| Compound | Space group | Case | measured | Method | Remark | Result |
|---|---|---|---|---|---|---|
| Y2InGaC2O2 | P3m1 | (1+1) SL | - | HSE12s | - | calculated Eg 2.23 eV |
| AlB2-type ZrB2 | - | - | volume 10.18 Å³/atom (diffraction) | PBEsol | - | cell volume per atom 10.1 Å³/atom |
| NdCo2Cd | Pmma | - | - | PBEsol+DMFT | doubtful: differences from other cells or methods may come from unequal k-meshes, smearings or other settings | quasiparticle mass enhancement 2.061 |
| SrAgAu4 | P-6m2 | - | - | PET-MAD-S 1.6 (machine-learned potential) | - | cell volume per atom 21.5 Å³/atom |
| cubic LaAlO3 | Pm-3m | - | LaAlO3 (R-3c): band gap 5.6 eV (single crystal, optical measurement) | HSE06 | - | calculated Eg 4.91 eV |
| Zr2Co2Pd | Immm | - | - | r²SCAN | - | crystal density 8.508 g/cm3; average nearest-neighbour interatomic distance 2.412 angstrom; cell length a 4.134 angstrom; b lattice parameter 5.255 angstrom; unit-cell parameter c 7.309 angstrom; average distance from Pd to its 4 nearest neighbors 2.587 angstrom |
| Hf2ZrGeN4O2 | P4mm | (1+1) SL | - | HSE06 | - | cell volume per atom 16.2 Å³/atom |
| ScAlO3 | Pm-3m | - | ScAlO3 (Pnma): volume 9.30 Å³/atom (283 K, diffraction) | LDA | - | cell volume per atom 9.0 Å³/atom |
| Zn2SnGeAs4 | Pc | 2 + 2 superlattice | - | PBEsol | doubtful: a label or description may not fit the structure that was computed | cell volume per atom 23.8 Å³/atom |
| BaSr2CaIr4 | Pm | 1 + 1 superlattice | - | r²SCAN | - | average distance from Ba to its 13 nearest neighbors 3.617 angstrom; average distance from Ca to its 13 nearest neighbors 3.532 angstrom |
| HfZrB4 | P6/mmm | (1+1) SL | HfZrB4 (alloy, P6/mmm): Young's modulus 528.2 GPa (98% dense, micro-indentation) | optB88-vdW | - | mean density of states in a window of roughly ±0.4 eV centred on EF 0.104 states/eV per atom; modulus of rigidity (Hill average) 231.0 GPa; VRH Young's modulus 527.1 GPa; C11 569.7 GPa; C12 65.75 GPa; C13 124.8 GPa |
| Li4ReWS6 | R-3 | (1+1) SL | - | PBEsol | - | formation energy from the elements -0.83 eV atom⁻¹ |
| YTaIr2Sb2 | Pmn21 | - | - | HLE17 | - | electron effective mass 0.75 m_e |
| MgCo2Zn3SnSi | P3m1 | (2+2) SL | - | r²SCAN | - | formation energy from the elements -0.02 eV atom⁻¹ |
| NbWC2 | Pmc21 | (4+4) SL | - | mBEEF | - | mean density of states in a window of roughly ±0.4 eV centred on EF 0.489 states/eV per atom |
| Ti4SnSb | P-6m2 | 1 + 1 superlattice | - | SevenNet-0 (machine-learned potential) | - | modulus of rigidity (Hill average) 21.46 GPa; VRH Young's modulus 60.54 GPa; Γ-point frequency of the computational cell's topmost phonon branch 212.6 cm^-1; νH 0.411; polycrystalline longitudinal elastic wave velocity vl 4.682 km/s; polycrystalline transverse sound velocity 1.821 km/s |
| Zr3N | R-3c | - | - | PBEsol | - | cell volume per atom 17.7 Å³/atom |
| cubic Laves phase ZrMn2 | - | - | ZrMn2 (P63/mmc): formation enthalpy -66.6 kJ/mol (high-temperature drop calorimetry) | PBEsol | - | formation energy from the elements -0.23 eV atom⁻¹ |
| Sr4SbBiO | I4mm | - | - | r²SCAN | - | electron effective mass 0.24 m_e |
| MgZnC3 | P2/c | (2+2) SL | - | HSE06 | - | calculated Eg 1.71 eV |
| In2BPBi2 | I-4m2 | - | - | PET-OMAD-S (machine-learned potential) | - | cell volume per atom 27.4 Å³/atom |
| Pd2In3Ga | Pn-3m | - | - | r²SCAN | - | cell volume per atom 20.9 Å³/atom |
| Y2Cr2In | Cmmm | - | - | OFR2 | doubtful: it includes the strain energy of another functional's geometry | formation energy from the elements 0.11 eV atom⁻¹ |
| Sc2BiSb | P3m1 | (2+2) SL | - | MACE-MPA-0 (machine-learned potential) | - | bulk elastic modulus 61 GPa |